Relaxed structures from a DFT study of Fe on Ti's site in Pb2ZrTiO6 (R3m)

They can include metastable forms and reference structures, such as a clean host or a free molecule. Learned potentials proposed many of the starting structures, and made any amorphous part.

A periodic cell (FeO78Pb26Ti12Zr13, charge -2, atomic moments summing to 3.9 μB), relaxed in r2SCAN:
130
Lattice="11.4679 -3.3105 4.7477 8.6009 1.6552 -9.4954 2.867 8.2762 9.4954" pbc="T T T"
O 10.076 2.333 -7.657
Fe 8.604 1.656 -6.286
O 10.034 0.624 -5.273
O 15.708 0.754 -5.319
O 6.992 0.919 -5.258
O 12.855 0.923 -5.323
O 8.757 3.467 -5.281
Pb 11.328 3.299 -4.82
Zr 11.471 0.007 -3.866
Zr 17.183 0.024 -3.888
Zr 8.595 4.977 -3.861
O 13.09 -0.735 -2.877
O 18.79 -0.683 -2.92
O 5.578 1.755 -2.856
O 11.33 1.772 -2.882
O 17.096 1.78 -2.871
O 7.145 3.982 -2.864
O 12.872 3.979 -2.869
O 10.193 4.237 -2.855
O 15.775 -0.984 -2.844
Pb 11.455 6.623 -2.454
Pb 8.617 1.636 -2.434
Pb 14.335 1.673 -2.437
Ti 14.347 -1.649 -1.493
Ti 5.744 3.327 -1.504
Ti 11.483 3.31 -1.51
Ti 17.208 3.321 -1.505
O 2.99 0.019 -0.586
O 8.702 0.006 -0.577
O 14.452 0.011 -0.57
O 7.126 2.396 -0.578
O 12.849 2.384 -0.574
O 18.589 2.458 -0.562
O 4.256 2.601 -0.572
O 9.98 2.573 -0.59
O 15.702 2.608 -0.578
O 11.588 4.956 -0.573
O 17.277 4.989 -0.57
O 9.979 7.34 -0.592
O 12.854 7.54 -0.57
Pb 17.303 -0.096 -0.054
Pb 0.008 0.004 0.007
Pb 5.74 0.001 -0.032
Pb 11.492 0.007 -0.035
Pb 8.587 4.962 -0.026
Pb 14.368 4.958 -0.035
Zr 14.365 1.642 0.876
Zr 2.892 1.697 0.864
Zr 8.611 1.657 0.874
Zr 11.48 6.588 0.857
Zr 17.196 6.638 0.89
O 11.308 8.337 1.806
O 11.358 -1.543 1.873
O 7.157 0.681 1.872
O 12.884 0.687 1.874
O 4.462 0.89 1.861
O 10.199 0.903 1.866
O 15.925 0.895 1.891
O 2.748 3.42 1.912
O 8.486 3.406 1.869
O 14.22 3.407 1.857
O 19.926 3.455 1.878
O 15.759 5.622 1.886
O 9.991 5.656 1.872
O 7.297 5.815 1.883
O 13.048 5.856 1.915
O 18.785 5.879 1.878
Pb 8.596 -1.652 2.302
Pb 14.364 -1.667 2.298
Pb 5.748 3.339 2.314
Pb 11.481 3.298 2.321
Pb 17.192 3.316 2.308
Pb 8.751 8.347 2.339
Pb 14.2 8.386 2.327
Ti 5.718 0.011 3.244
Ti 20.068 4.966 3.248
Ti 11.472 0.004 3.254
Ti 8.61 4.985 3.25
Ti 14.34 4.983 3.255
O 12.853 -0.893 4.188
O 9.972 -0.714 4.156
O 5.849 1.669 4.164
O 11.561 1.669 4.174
O 17.336 1.657 4.188
O 15.724 4.006 4.166
O 4.263 4.077 4.172
O 9.996 4.055 4.166
O 7.133 4.211 4.183
O 12.872 4.199 4.18
O 18.582 4.243 4.185
O 8.679 6.611 4.192
O 14.495 6.565 4.24
O 20.178 6.632 4.178
Pb 8.588 1.701 4.709
Pb 14.33 1.704 4.718
Pb 5.757 6.628 4.71
Pb 17.193 6.632 4.719
Pb 11.506 6.73 4.707
Zr 5.702 3.309 5.617
Zr 11.465 3.332 5.633
Zr 17.219 3.326 5.633
Zr 8.608 8.271 5.635
O 15.746 2.348 6.604
O 9.972 2.402 6.617
O 7.295 2.549 6.615
O 13.052 2.56 6.624
O 5.613 5.062 6.623
O 11.373 5.079 6.633
O 17.052 5.079 6.625
O 7.126 7.275 6.626
O 12.89 7.302 6.65
O 4.452 7.511 6.619
O 10.188 7.507 6.632
Pb 11.437 -0.118 7.075
Pb 8.588 4.955 7.059
Pb 14.357 4.97 7.052
Ti 14.322 1.668 8.001
Ti 5.737 6.629 7.996
Ti 11.469 6.603 8.002
O 14.475 3.352 8.909
O 7.12 5.719 8.932
O 12.839 5.71 8.946
O 9.977 5.891 8.93
O 15.691 5.929 8.921
O 12.883 1.016 8.995
O 18.517 5.696 8.978
Pb 11.473 3.298 9.46
Zr 14.342 4.973 10.374
O 12.884 3.991 11.368
O 8.515 6.74 11.366

A periodic cell (FeO36Pb12Ti5Zr6, atomic moments summing to 3.9 μB), relaxed in r2SCAN with forces of up to 0.17 eV/Å left:
60
Lattice="5.7339 -6.621 -4.7477 -2.867 8.2762 -4.7477 5.7339 6.621 4.7477" pbc="T T T"
O 4.123 2.495 -7.57
O 2.999 0.111 -7.54
Fe 2.896 1.645 -6.314
O 2.759 3.181 -5.354
O 5.703 -1.695 -5.308
O 4.496 0.901 -5.298
O 4.362 5.633 -5.319
O 1.481 5.792 -5.308
O 7.219 5.946 -5.261
Pb 5.702 3.242 -4.824
Pb 0.061 3.32 -4.823
Zr 5.712 -0.02 -3.865
Zr 2.897 4.991 -3.863
Zr 8.611 4.954 -3.876
O 7.106 8.878 -2.956
O 7.188 -1.068 -2.884
O 0.162 1.738 -2.889
O 4.322 3.891 -2.885
O 1.378 4.095 -2.866
O 7.046 4.198 -2.859
O 3.013 6.699 -2.863
O 4.091 9.195 -2.908
O 4.193 -0.847 -2.841
O 5.946 1.714 -2.84
O 1.404 8.891 -2.817
Pb 5.732 -3.28 -2.46
Pb 8.513 1.649 -2.484
Pb 2.762 1.732 -2.488
Pb 5.849 6.701 -2.483
Pb -0.019 6.668 -2.418
Ti 2.867 -1.657 -1.495
Ti 8.599 -1.676 -1.504
Ti -0.026 3.305 -1.516
Ti 5.722 3.326 -1.509
Ti 2.891 8.264 -1.489
O 8.412 -0.01 -0.607
O 10.106 2.369 -0.566
O 7.221 2.591 -0.584
O 5.667 4.965 -0.564
O 7.325 7.362 -0.589
O 4.429 7.593 -0.592
O 2.758 9.938 -0.553
O 4.346 12.336 -0.552
O 2.79 -0.043 -0.525
O 4.388 2.375 -0.506
O 1.482 2.523 -0.547
O 1.602 7.311 -0.498
Pb 5.711 0.041 -0.063
Pb 2.809 4.939 -0.061
Pb 8.565 5.016 -0.052
Zr 8.57 1.685 0.837
Zr 2.869 1.637 0.872
Zr 5.703 6.606 0.86
O 3.008 3.37 1.903
O 8.661 3.396 1.883
O 7.208 5.668 1.873
O 4.152 5.85 1.875
O 4.365 10.627 1.883
Pb 5.772 3.295 2.298
Pb 5.681 6.654 4.67

A periodic cell (FeO36Pb12Ti5Zr6, charge -1, atomic moments summing to 4.8 μB), relaxed in r2SCAN with forces of up to 0.16 eV/Å left:
60
Lattice="5.7339 -6.621 -4.7477 -2.867 8.2762 -4.7477 5.7339 6.621 4.7477" pbc="T T T"
O 4.126 2.59 -7.639
Fe 2.92 1.666 -6.242
O 5.623 -1.671 -5.282
O 4.429 0.933 -5.29
O 2.667 3.376 -5.285
O 4.373 5.703 -5.291
O 1.482 5.942 -5.285
O 7.217 5.907 -5.313
Pb 2.887 -1.569 -4.803
Pb 0.134 3.313 -4.814
Pb 5.773 3.296 -4.814
Zr 5.741 0.006 -3.87
Zr 8.643 4.946 -3.893
Zr 2.905 4.981 -3.863
O 3.051 -3.2 -2.857
O 7.208 -0.989 -2.862
O 4.146 -0.721 -2.855
O 0.174 1.768 -2.876
O 5.929 1.766 -2.88
O 1.275 4.246 -2.864
O 7.001 4.244 -2.874
O 2.954 6.746 -2.864
O 8.639 6.7 -2.889
O 1.394 8.92 -2.867
O 7.112 8.948 -2.887
O 4.108 9.206 -2.86
O 4.294 3.936 -2.837
Pb 2.876 1.681 -2.465
Pb 8.62 1.673 -2.454
Pb 5.977 6.678 -2.478
Pb 5.67 -3.38 -2.427
Pb 0.064 6.693 -2.428
Ti 2.856 -1.645 -1.495
Ti 8.578 -1.636 -1.5
Ti 0.001 3.33 -1.498
Ti 5.738 3.339 -1.503
Ti 2.918 8.274 -1.506
O 2.748 0.011 -0.568
O 8.48 0.011 -0.56
O 4.4 2.347 -0.56
O 1.521 2.615 -0.582
O 7.252 2.618 -0.583
O 1.524 7.318 -0.559
O 2.674 9.926 -0.559
O 10.131 2.364 -0.545
O 5.607 4.937 -0.525
O 7.218 7.298 -0.537
O 4.344 7.575 -0.528
O 4.375 12.304 -0.547
Pb 5.668 -0.001 -0.053
Pb 2.874 5.015 -0.051
Pb 11.419 0.024 -0.009
Zr 2.847 1.676 0.86
Zr 8.553 1.692 0.863
Zr 5.751 6.636 0.867
O 3.041 3.415 1.877
O 7.177 5.609 1.892
O 4.165 5.867 1.886
O 4.294 10.571 1.922
Pb 5.659 3.376 2.293

A periodic cell (FeO78Pb26Ti12Zr13, charge -1, atomic moments summing to 4.9 μB), relaxed in r2SCAN:
130
Lattice="11.4679 -3.3105 4.7477 8.6009 1.6552 -9.4954 2.867 8.2762 9.4954" pbc="T T T"
O 9.91 2.532 -7.641
Fe 8.623 1.658 -6.251
O 7.172 0.72 -5.291
O 12.969 0.753 -5.304
O 10.143 0.881 -5.303
O 8.478 3.373 -5.299
Pb 11.465 3.275 -4.784
Pb 20.063 -1.653 -4.741
Zr 11.46 -0.003 -3.866
Zr 17.189 0.012 -3.878
Zr 8.622 4.959 -3.865
O 18.643 -0.957 -2.888
O 12.951 -0.947 -2.87
O 15.636 -0.805 -2.876
O 5.834 1.757 -2.865
O 11.581 1.753 -2.865
O 17.302 1.752 -2.857
O 10.082 4.001 -2.863
O 7.041 4.173 -2.867
O 12.773 4.165 -2.87
Pb 14.316 1.635 -2.432
Pb 8.605 1.654 -2.432
Pb 11.493 6.634 -2.436
Ti 14.352 -1.666 -1.498
Ti 5.742 3.313 -1.495
Ti 11.479 3.307 -1.495
Ti 17.207 3.314 -1.494
O 2.812 0 -0.571
O 8.527 -0.004 -0.566
O 14.256 0.005 -0.578
O 4.356 2.41 -0.564
O 10.082 2.403 -0.572
O 15.802 2.436 -0.565
O 7.227 2.548 -0.578
O 12.945 2.545 -0.566
O 11.399 4.959 -0.571
O 17.131 4.974 -0.572
O 12.935 7.38 -0.581
O 10.066 7.495 -0.568
O 18.668 2.577 -0.549
Pb 5.739 -0.008 -0.029
Pb 11.49 0.006 -0.031
Pb 17.303 -0.029 -0.048
Pb 14.362 4.94 -0.027
Pb 8.612 4.965 -0.023
Zr 14.365 1.637 0.879
Zr 2.878 1.667 0.877
Zr 8.608 1.653 0.881
Zr 11.491 6.606 0.875
Zr 17.202 6.62 0.885
O 11.549 -1.558 1.878
O 4.33 0.687 1.887
O 10.085 0.706 1.883
O 15.817 0.7 1.902
O 12.782 0.839 1.862
O 7.032 0.86 1.868
O 2.955 3.416 1.878
O 8.702 3.406 1.868
O 14.419 3.396 1.873
O 20.145 3.418 1.879
O 7.216 5.649 1.881
O 12.963 5.666 1.879
O 18.691 5.679 1.869
O 9.92 5.813 1.884
O 15.66 5.787 1.881
O 11.53 8.353 1.861
Pb 8.619 -1.669 2.312
Pb 14.336 -1.646 2.311
Pb 5.735 3.346 2.314
Pb 11.493 3.308 2.318
Pb 17.224 3.292 2.314
Pb 8.745 8.323 2.322
Pb 14.311 8.331 2.34
Ti 5.744 0.007 3.247
Ti 20.078 4.961 3.25
Ti 11.475 0.002 3.252
Ti 8.611 4.967 3.255
Ti 14.349 4.965 3.253
O 10.084 -0.882 4.185
O 7.219 -0.755 4.165
O 12.963 -0.763 4.159
O 5.653 1.653 4.177
O 11.421 1.655 4.179
O 17.151 1.652 4.186
O 7.209 4.059 4.175
O 12.944 4.067 4.173
O 18.669 4.077 4.176
O 4.349 4.203 4.172
O 10.076 4.175 4.174
O 15.803 4.173 4.183
O 8.538 6.589 4.208
O 14.299 6.604 4.193
O 20.004 6.628 4.164
Pb 8.622 1.679 4.723
Pb 14.346 1.681 4.721
Pb 5.744 6.622 4.718
Pb 17.179 6.629 4.72
Pb 11.453 6.675 4.716
Zr 5.736 3.304 5.626
Zr 11.483 3.32 5.635
Zr 17.225 3.322 5.636
Zr 8.605 8.283 5.628
O 7.217 2.36 6.616
O 12.978 2.394 6.625
O 9.911 2.516 6.62
O 15.667 2.496 6.623
O 5.811 5.06 6.619
O 11.546 5.07 6.626
O 17.247 5.069 6.63
O 4.352 7.327 6.623
O 10.074 7.32 6.636
O 7.04 7.456 6.628
O 12.77 7.473 6.634
Pb 11.449 -0.079 7.08
Pb 8.613 4.988 7.059
Pb 14.364 4.96 7.061
Ti 14.334 1.655 7.998
Ti 5.744 6.625 7.999
Ti 11.475 6.614 8.003
O 12.945 0.786 8.939
O 14.289 3.314 8.927
O 10.069 5.732 8.928
O 15.803 5.738 8.932
O 12.94 5.845 8.928
O 18.66 5.847 8.941
O 7.207 5.854 8.928
Pb 11.462 3.292 9.464
Zr 14.341 4.965 10.377
O 12.785 4.15 11.373
O 8.696 6.72 11.369

A periodic cell (FeO36Pb12Ti5Zr6, charge +1, net moment 3 μB), relaxed in HSE06 with forces of up to 0.17 eV/Å left:
60
Lattice="5.7339 -6.621 -4.7477 -2.867 8.2762 -4.7477 5.7339 6.621 4.7477" pbc="T T T"
O 4.178 2.407 -7.579
Fe 2.865 1.654 -6.342
O 4.177 0.884 -5.402
O 2.85 3.17 -5.409
O 5.705 -1.636 -5.334
O 4.312 5.736 -5.317
O 1.433 5.76 -5.333
O 7.166 5.818 -5.3
Pb 2.889 -1.602 -4.752
Pb 0.02 3.318 -4.753
Pb 5.717 3.299 -4.751
Zr 8.604 4.963 -3.851
Zr 5.78 -0.021 -3.842
Zr 2.866 5.015 -3.841
O 4.21 -0.864 -2.887
O 7.235 -0.885 -2.851
O 5.701 1.744 -2.876
O 4.34 4.041 -2.879
O 1.356 4.069 -2.886
O 7.07 4.091 -2.867
O 2.861 6.707 -2.854
O 1.505 9.044 -2.87
O 4.218 9.057 -2.874
O 8.591 6.755 -2.844
O 7.272 9.019 -2.834
Pb 5.743 -3.315 -2.422
Pb 2.926 1.721 -2.449
Pb 8.657 1.668 -2.401
Pb 0.002 6.664 -2.422
Pb 5.765 6.674 -2.43
Ti 8.608 -1.675 -1.459
Ti 2.88 -1.642 -1.481
Ti 0.016 3.319 -1.484
Ti 5.755 3.321 -1.488
Ti 2.871 8.298 -1.463
O 2.853 -0.016 -0.553
O 8.607 -0.024 -0.557
O 1.416 2.498 -0.551
O 7.148 2.468 -0.554
O 10.055 2.463 -0.562
O 5.723 4.975 -0.59
O 1.412 7.477 -0.567
O 4.309 7.477 -0.574
O 7.266 7.487 -0.648
O 2.862 9.941 -0.557
O 4.303 12.436 -0.558
O 4.301 2.484 -0.546
Pb 5.747 0.069 0.003
Pb 2.905 4.936 -0.001
Zr 2.868 1.652 0.886
Zr 8.616 1.666 0.891
Zr 5.726 6.619 0.893
O 2.865 3.407 1.872
O 8.6 3.398 1.878
O 7.237 5.729 1.865
O 4.23 5.75 1.875
O 5.723 8.368 1.871
O 4.369 10.704 1.88
Pb 5.784 3.343 2.338
Pb 5.744 6.614 4.69

A periodic cell (FeO36Pb12Ti5Zr6, net moment 4 μB), relaxed in HSE06:
60
Lattice="5.7339 -6.621 -4.7477 -2.867 8.2762 -4.7477 5.7339 6.621 4.7477" pbc="T T T"
O 4.295 2.431 -7.718
Fe 2.839 1.655 -6.309
O 4.189 0.898 -5.369
O 2.901 3.228 -5.378
O 5.659 -1.637 -5.334
O 4.316 5.745 -5.319
O 1.44 5.773 -5.346
O 7.169 5.813 -5.306
Pb 2.893 -1.636 -4.755
Pb 5.661 3.304 -4.762
Zr 5.765 -0.02 -3.863
Zr 2.841 4.997 -3.868
Zr 8.576 4.978 -3.848
O 4.165 -0.857 -2.905
O 7.191 -0.89 -2.853
O 5.66 1.745 -2.893
O 4.305 4.026 -2.891
O 1.323 4.055 -2.897
O 2.857 6.699 -2.875
O 4.262 9.024 -2.852
O 1.55 9.05 -2.882
O 7.041 4.109 -2.85
O 8.611 6.741 -2.822
O 7.293 9.03 -2.798
Pb 3.02 1.758 -2.495
Pb 5.869 -3.341 -2.429
Pb 8.773 1.649 -2.426
Pb -0.071 6.749 -2.446
Pb 5.746 6.681 -2.373
Ti 8.651 -1.662 -1.472
Ti 2.914 -1.635 -1.484
Ti 0.035 3.341 -1.483
Ti 5.794 3.312 -1.485
Ti 2.841 8.303 -1.471
O 2.856 -0.028 -0.575
O 1.409 2.506 -0.574
O 4.303 2.456 -0.614
O 1.376 7.474 -0.582
O 8.577 -0.019 -0.548
O 7.136 2.475 -0.525
O 10.043 2.472 -0.543
O 5.635 4.921 -0.547
O 4.208 7.412 -0.545
O 7.063 7.393 -0.542
O 2.881 9.923 -0.546
O 4.318 12.411 -0.533
Pb 0.16 0.046 -0.044
Pb 5.835 0.023 0
Pb 2.948 5.025 -0.019
Pb 5.707 9.937 0.002
Zr 8.66 1.643 0.894
Zr 2.955 1.702 0.853
Zr 5.767 6.631 0.888
O 2.855 3.422 1.873
O 8.563 3.381 1.878
O 7.179 5.667 1.912
O 4.158 5.774 1.879
O 5.619 8.362 1.899
O 4.331 10.696 1.883
Pb 5.895 3.377 2.328

A periodic cell (FeO36Pb12Ti5Zr6, charge -1, net moment 5 μB), relaxed in HSE06 with forces of up to 0.12 eV/Å left:
60
Lattice="5.7339 -6.621 -4.7477 -2.867 8.2762 -4.7477 5.7339 6.621 4.7477" pbc="T T T"
O 4.285 2.434 -7.666
Pb 3.019 4.87 -7.152
Fe 2.835 1.65 -6.252
O 5.763 -1.665 -5.323
O 4.367 0.808 -5.302
O 3.012 3.381 -5.307
O 1.391 5.767 -5.286
O 7.15 5.789 -5.305
O 4.294 5.868 -5.313
Pb 5.553 3.199 -4.801
Pb -2.772 8.27 -4.729
Zr 5.707 -0.027 -3.864
Zr 8.542 4.924 -3.887
Zr 2.853 4.985 -3.857
O 4.199 -0.913 -2.865
O 7.273 -0.825 -2.881
O 5.697 1.739 -2.889
O 1.411 4.007 -2.861
O 4.401 4.098 -2.884
O 2.884 6.726 -2.864
O 8.682 6.684 -2.907
O 4.296 8.99 -2.896
O 1.575 9.094 -2.857
O 7.271 9.079 -2.894
O 7.133 4.033 -2.808
Pb 8.516 1.635 -2.434
Pb 2.847 1.757 -2.419
Pb -0.21 6.611 -2.441
Pb 5.7 6.736 -2.391
Ti 8.637 -1.658 -1.482
Ti 2.919 -1.639 -1.474
Ti -0.015 3.31 -1.48
Ti 5.742 3.343 -1.5
Ti 2.82 8.273 -1.483
O 2.868 -0.01 -0.566
O 8.601 0.01 -0.598
O 7.103 2.422 -0.566
O 1.388 2.453 -0.576
O 4.257 2.513 -0.605
O 9.999 2.54 -0.586
O 4.276 7.399 -0.578
O 2.974 9.92 -0.571
O 4.3 12.437 -0.587
O 5.739 4.925 -0.547
O 7.114 7.41 -0.541
O 1.477 7.48 -0.524
Pb 5.848 0.003 -0.002
Pb 2.857 5.015 -0.003
Pb 8.547 5.038 0.002
Pb 5.696 9.969 -0.002
Zr 2.948 1.666 0.872
Zr 8.645 1.678 0.864
Zr 5.72 6.655 0.883
O 4.438 10.79 1.843
O 2.767 3.403 1.887
O 8.499 3.404 1.871
O 4.217 5.694 1.866
O 7.215 5.74 1.879
O 5.653 8.386 1.879
Pb 5.891 3.396 2.31

A periodic cell (FeO36Pb12Ti5Zr6, charge -2, net moment 4 μB), relaxed in HSE06 with forces of up to 0.14 eV/Å left:
60
Lattice="5.7339 -6.621 -4.7477 -2.867 8.2762 -4.7477 5.7339 6.621 4.7477" pbc="T T T"
Pb 2.879 1.641 -9.451
O 4.262 2.443 -7.687
Pb 2.881 4.853 -7.106
Fe 2.872 1.656 -6.281
O 7.155 5.761 -5.35
O 5.79 -1.694 -5.299
O 4.383 0.7 -5.264
O 2.907 3.48 -5.271
O 1.403 5.829 -5.278
O 4.31 5.867 -5.292
Pb 2.862 -1.454 -4.766
Pb 5.591 3.235 -4.759
Pb 0.094 3.316 -4.733
Pb 2.896 8.281 -4.73
Zr 8.588 4.89 -3.901
Zr 5.73 -0.022 -3.847
Zr 2.875 4.991 -3.842
O 8.578 6.644 -2.975
O 4.208 -0.888 -2.858
O 7.303 -0.842 -2.873
O 5.724 1.739 -2.892
O 1.376 4.06 -2.865
O 4.379 4.069 -2.865
O 7.08 4.056 -2.869
O 2.857 6.765 -2.871
O 4.244 9.045 -2.899
O 1.529 9.079 -2.884
O 7.205 9.084 -2.941
Pb 8.575 1.615 -2.415
Pb 2.871 1.709 -2.411
Pb -0.132 6.673 -2.377
Pb 5.896 6.777 -2.398
Ti 2.88 -1.652 -1.479
Ti 8.605 -1.659 -1.484
Ti -0.009 3.316 -1.48
Ti 5.745 3.352 -1.5
Ti 2.869 8.25 -1.49
O 2.867 0.007 -0.593
O 8.617 0.011 -0.602
O 7.14 2.449 -0.6
O 1.435 2.472 -0.602
O 4.289 2.478 -0.61
O 10.028 2.503 -0.591
O 4.273 7.437 -0.557
O 1.462 7.454 -0.556
O 2.9 9.924 -0.611
O 4.3 12.406 -0.59
O 5.713 4.912 -0.539
O 7.099 7.337 -0.511
Pb 2.862 4.987 0.01
Zr 2.9 1.668 0.86
Zr 8.588 1.726 0.855
Zr 5.73 6.634 0.891
O 2.819 3.41 1.862
O 8.582 3.414 1.9
O 4.216 5.706 1.869
O 7.235 5.732 1.882
O 5.708 8.379 1.873
O 4.412 10.73 1.864
Pb 5.776 3.345 2.338

A periodic cell (FeO36Pb12Ti5Zr6, charge -3, net moment 3 μB), relaxed in HSE06:
60
Lattice="5.7339 -6.621 -4.7477 -2.867 8.2762 -4.7477 5.7339 6.621 4.7477" pbc="T T T"
Pb 2.826 1.643 -9.359
O 4.238 2.506 -7.717
Pb 2.832 4.51 -7.164
Fe 2.889 1.312 -5.852
O 4.7 0.966 -5.351
O 5.621 -1.692 -5.281
O 4.317 5.755 -5.286
O 7.162 5.764 -5.341
O 2.701 3.389 -5.205
O 1.423 5.9 -5.227
Pb 2.941 -1.468 -4.838
Pb 0.159 3.239 -4.8
Pb 5.698 3.242 -4.774
Pb 2.824 8.213 -4.755
Zr 5.815 -0.06 -3.875
Zr 8.608 4.91 -3.898
Zr 2.87 4.941 -3.828
O 7.139 9.081 -2.992
O 7.324 -0.942 -2.883
O 4.193 -0.782 -2.884
O 5.679 1.696 -2.884
O 4.369 4.042 -2.855
O 7.085 3.988 -2.904
O 8.471 6.61 -2.871
O 2.885 6.735 -2.885
O 1.442 8.955 -2.901
O 4.234 9.021 -2.856
O 1.295 4.142 -2.825
Pb 3.065 1.435 -2.579
Pb 0.05 6.836 -2.461
Pb 5.869 6.872 -2.548
Pb 8.729 1.812 -2.439
Ti 2.868 -1.731 -1.459
Ti 8.522 -1.653 -1.469
Ti 0.05 3.328 -1.48
Ti 5.743 3.358 -1.509
Ti 2.914 8.24 -1.482
O 2.891 0.006 -0.622
O 7.153 2.442 -0.625
O 10.045 2.403 -0.589
O 4.372 2.477 -0.56
O 5.758 4.938 -0.562
O 1.53 7.314 -0.576
O 6.753 7.631 -0.632
O 2.786 9.896 -0.613
O 8.556 -0.066 -0.544
O 1.407 2.56 -0.526
O 4.176 7.397 -0.484
O 4.304 12.418 -0.527
Pb 2.952 5.036 -0.018
Zr 2.883 1.69 0.77
Zr 8.514 1.772 0.827
Zr 5.768 6.619 0.896
O 2.979 3.358 1.881
O 4.258 5.679 1.859
O 7.25 5.703 1.875
O 5.737 8.366 1.885
O 4.269 10.599 1.916
O 8.68 3.361 2.018
Pb 5.544 3.407 2.318

A periodic cell (FeO36Pb12Ti5Zr6, charge -4), relaxed in HSE06:
60
Lattice="5.7339 -6.621 -4.7477 -2.867 8.2762 -4.7477 5.7339 6.621 4.7477" pbc="T T T"
O 4.305 2.437 -7.799
Pb 2.901 4.282 -7.106
Fe 2.715 1.164 -5.608
O 5.59 -1.715 -5.27
O 4.648 0.983 -5.335
O 4.318 5.704 -5.293
O 7.202 5.843 -5.256
O 1.433 5.767 -5.216
O 2.779 3.173 -5.074
Pb 2.835 -1.447 -4.876
Pb 0.044 3.396 -4.857
Pb 5.674 3.164 -4.783
Pb 2.873 8.279 -4.743
Zr 5.758 -0.085 -3.88
Zr 2.863 4.961 -3.817
Zr 8.601 5.013 -3.818
O 7.195 9.031 -3.172
O 7.326 -0.93 -2.918
O 5.669 1.675 -2.888
O 7.152 3.886 -2.916
O 2.927 6.704 -2.868
O 1.466 8.965 -2.874
O 4.285 8.98 -2.876
O 4.179 -0.84 -2.821
Pb 2.89 1.445 -2.846
O 1.334 4.128 -2.774
O 4.412 4.058 -2.833
Pb 5.855 6.998 -2.724
Pb 8.636 1.846 -2.53
Pb -0.171 7.018 -2.538
O 8.519 6.421 -2.422
Ti 2.928 -1.662 -1.451
Ti 8.514 -1.691 -1.487
Ti 0.056 3.384 -1.517
Ti 5.732 3.371 -1.537
Ti 2.857 8.28 -1.46
O 6.531 7.836 -0.825
O 10.062 2.325 -0.659
O 8.501 -0.108 -0.581
O 7.154 2.376 -0.647
O 5.907 4.956 -0.594
O 2.868 9.867 -0.551
O 2.946 -0.068 -0.525
O 1.33 2.502 -0.457
O 4.471 2.539 -0.453
O 1.487 7.361 -0.548
O 4.098 7.33 -0.422
O 4.304 12.437 -0.415
Pb 0.001 0.277 -0.189
Pb 2.973 5.205 -0.046
Zr 2.954 1.775 0.731
Zr 8.533 1.82 0.787
Zr 5.843 6.688 0.754
O 4.337 5.653 1.81
O 2.938 3.339 1.949
O 5.895 8.317 1.889
O 4.31 10.532 1.875
O 7.179 5.617 1.995
O 8.634 3.272 2.098
Pb 5.69 3.63 2.351

A periodic cell (FeO36Pb12Ti5Zr6, charge -4, net moment 4 μB), relaxed in HSE06 with forces of up to 0.12 eV/Å left:
60
Lattice="5.7339 -6.621 -4.7477 -2.867 8.2762 -4.7477 5.7339 6.621 4.7477" pbc="T T T"
O 4.343 2.334 -7.674
Pb 2.966 4.793 -7.059
Fe 2.733 1.591 -6.212
O 5.773 -1.741 -5.252
O 7.213 5.741 -5.326
O 4.349 5.787 -5.292
O 1.507 5.851 -5.26
O 4.418 0.761 -5.247
O 2.892 3.411 -5.206
Pb 2.82 -1.221 -4.866
Pb 5.733 -6.45 -4.779
Pb 5.676 3.261 -4.714
Pb 2.848 8.215 -4.728
Zr 8.615 4.949 -3.882
Zr 5.759 -0.051 -3.848
Zr 2.844 4.919 -3.797
O 7.267 9.102 -3.069
O 7.32 -0.909 -2.876
O 4.146 -0.813 -2.852
O 5.708 1.695 -2.865
O 7.15 3.897 -2.932
O 2.918 6.712 -2.869
O 4.337 8.942 -2.876
O 1.51 8.967 -2.906
Pb 2.799 1.374 -2.826
O 1.349 4.05 -2.811
O 4.453 4.112 -2.836
O 8.583 6.537 -2.747
Pb 5.653 6.896 -2.611
Pb 8.639 1.871 -2.487
Pb -0.198 6.892 -2.467
Ti 8.608 -1.642 -1.488
Ti 0.036 3.334 -1.468
Ti 5.733 3.327 -1.482
Ti 2.832 8.239 -1.45
Ti 2.849 -1.699 -1.444
O 6.587 7.812 -0.824
O 8.64 -0.09 -0.567
O 2.907 -0.044 -0.569
O 7.179 2.402 -0.613
O 10.054 2.369 -0.631
O 5.867 4.942 -0.576
O 1.406 7.441 -0.552
O 2.938 9.823 -0.551
O 1.324 2.397 -0.473
O 4.107 7.26 -0.48
O 4.434 2.577 -0.42
O 4.407 12.342 -0.373
Pb 5.752 9.958 -0.087
Pb 2.934 5.049 -0.002
Zr 2.915 1.69 0.769
Zr 8.589 1.798 0.838
Zr 5.846 6.647 0.783
O 4.306 5.546 1.816
O 2.817 3.32 1.908
O 5.814 8.296 1.878
O 4.328 10.536 1.9
O 8.644 3.315 2.067
O 7.049 5.492 2.146
Pb 5.689 3.553 2.26
